{"compound": "Zr4Os5Si3", "space_group": "Amm2", "method": "DFT-PBE", "computed bandgap [eV]": 0.0}
{"compound": "TlCrO2", "space_group": "P21/m", "method": "r2SCAN+rVV10", "volume [A^3/atom]": 16}
{"compound": "GaVO3 (gallium vanadium oxide)", "space_group": "R-3", "method": "r2SCAN+rVV10", "volume [A^3/atom]": 10}
{"compound": "BaTa2Se4 (barium tantalum selenide)", "space_group": "Cmm2", "method": "r2SCAN+rVV10", "compression modulus [GPa]": 72}
{"compound": "LiTaIrGa intermetallic", "space_group": "F-43m", "method": "hybrid DFT (HSE06)", "computed min. direct gap [eV]": 2.09}
{"compound": "CsBaCl3 (cesium barium chloride)", "space_group": "I4/mcm", "method": "r2SCAN+rVV10", "volume [A^3/atom]": 39}
{"compound": "ZrSnSe3", "space_group": "Pnma", "method": "hybrid DFT (HSE06)", "computed min. direct gap [eV]": 1.19, "expt.": "band gap = 1.07 eV (orthorhombic needle-like phase, powder, diffuse reflectance)"}
{"compound": "ErW2B2", "space_group": "C2/c", "method": "DFT-PBE", "remark": "4f moments left out", "magnetization M [Bohr magnetons per atom]": 0.0}
{"compound": "LuInIr2S6", "space_group": "R3", "method": "DFT (r2SCAN)", "magnetization M [Bohr magnetons per atom]": 0.0}
{"compound": "LaMgPd intermetallic", "space_group": "P-62m", "method": "DFT (r2SCAN)", "compression modulus [GPa]": 63}
{"compound": "Hf7O11N2", "space_group": "P1", "method": "hybrid DFT (HSE06)", "computed min. direct gap [eV]": 5.12}
{"compound": "MnFe2SiN4", "space_group": "Pmn21", "system": "element: Fe", "method": "DFT (r2SCAN)", "range of ⁵⁷Fe Mössbauer isomer shifts across sites [mm/s]": 0.00, "⁵⁷Fe Mössbauer quadrupole splitting ΔEQ [mm/s]": 0.56}